Computed values

At the mBEEF level, In2MgSe4 (No. 82) (remark: doubtful: it includes the strain energy of another functional's geometry) shows an energy relative to the R-3m phase of -10.35 meV/atom. According to rev-vdW-DF2, Zr3Rh2PdAlIn2 (Amm2) (-2% biaxial strain in the (001) plane) has an electronic density of states near the Fermi level (within about 0.2 eV) of 0.503 states/eV per atom. At the PET-OMat-S (machine-learned potential) level, In2LaNaI6 (No. 146) (remark: without LO-TO splitting) shows a highest phonon wavenumber at q = 0 (without LO–TO splitting) of 126 cm-1. At the r2SCAN+D3(BJ) level, C11H13ClN2O (No. 2) (+1% uniaxial strain along [100]) (remark: doubtful) shows an electron band mass of 5.12 m_0. According to mBEEF, AgPtF6 (No. 148) (+3% uniaxial strain along [1-100]) has an electronic density of states near the Fermi level (within about 0.2 eV) of 1.000 states/eV per atom. At the r²SCAN level, ZnSn5Se3Te3 (No. 156) shows a mass density of 4.877 g cm⁻³, an average distance from each atom to its closest neighbor of 2.825 angstrom, an a of 5.112 angstrom, a lattice constant c of 19.24 angstrom and an average distance from the Sn site to its 4 nearest neighbors of 2.961 angstrom. According to PBEsol, Al2SrCa2As4 (No. 12) has an average distance from the Ca site to its 14 nearest neighbors of 3.478 angstrom. At the r²SCAN level, ordered Cd2PdGa0.5Al0.5 (No. 187) (+2.4% biaxial strain in the (0001) plane) shows an a of 4.506 angstrom, a lattice constant c of 8.666 angstrom, a mass density of 8.272 g cm⁻³, an average distance from each atom to its closest neighbor of 2.724 angstrom, a shortest Pd nearest-neighbour distance of 2.602 angstrom and a longest Pd–X distance (X = first-shell neighbor) of 3.003 angstrom. At the LDA level, ZnAgF3 (No. 221) shows an average volume per atom of 12 A^3/atom. Measurements on ZnAgF3 (Pm-3m) find a volume of 11.77 Å³/atom (diffraction). At the r²SCAN level, SrCr2O5 (P21/m) shows a maximum local spin moment of 1.606 Bohr magnetons. According to rev-vdW-DF2, C6H8As2O4S (No. 11) has an electron band mass of 2.99 m_0. At the SevenNet-l3i5 (machine-learned potential) level, ordered CdS0.6Se0.2Te0.2 (No. 160) (remark: without LO-TO splitting) shows a highest phonon wavenumber at q = 0 (without LO–TO splitting) of 238 cm-1. According to HSE03+SOC, LuBaP2O8 (No. 164) (+1% biaxial strain in the (0001) plane) has an electronic density of states near the Fermi level (within about 0.4 eV) of 0.692 states/eV per atom, a strain energy of 1.374 meV/atom and a direction-averaged in-plane stress σ_ip (positive for tension) of 1.392 GPa. According to PET-MAD-S 1.6 (machine-learned potential), WSr3O6 (No. 225) (at 3 GPa) has an average volume per atom of 15 A^3/atom. According to WC, AlFe6Ge (No. 123) has a total magnetic moment per atom of 1.7 Bohr magnetons per atom. According to HSE06, AlB2-type TiB2 (P6/mmm) (+1.2% uniaxial strain along [11-20]) has an average volume per atom of 8 A^3/atom. As measured, unstrained TiB2 (P6/mmm) has a volume of 8.59 Å³/atom (diffraction). At the Hartree-Fock level, BaSb3 (No. 14) shows a calculated bandgap of 5.2 eV. According to PBEsol, Pd2Ge3 (P63/mmc) has an electronic density of states near the Fermi level (within about 0.2 eV) of 0.345 states/eV per atom. According to PET-OMat-S (machine-learned potential), Ni3Fe2Mn2 (No. 160) (at 15 GPa) has an average volume per atom of 10 A^3/atom. At the r²SCAN level, TaInF3 (Pm-3m) (remark: doubtful: a missing or small moment may come from starting with too little spin, or none) shows a formation enthalpy of -1.6 eV/atom. At the SevenNet-0 (machine-learned potential) level, AgSrCl6 (No. 166) shows an average volume per atom of 29 A^3/atom. At the PET-OMAD-S (machine-learned potential) level, AlGa4NP4 (P1) (-0.8% biaxial strain in the (001) plane) shows a strain energy of 1.262 meV/atom and a direction-averaged in-plane stress σ_ip (positive for tension) of -1.389 GPa. According to r²SCAN, AlScLa2O6 (No. 87) has a hole effective mass m_h* harmonically averaged over directions of 1.092 m_0 and a median ħω of optical transitions of 8.903 eV. At the optB88-vdW level, PbRhZrLi (No. 216) shows a formation enthalpy of -0.5 eV/atom.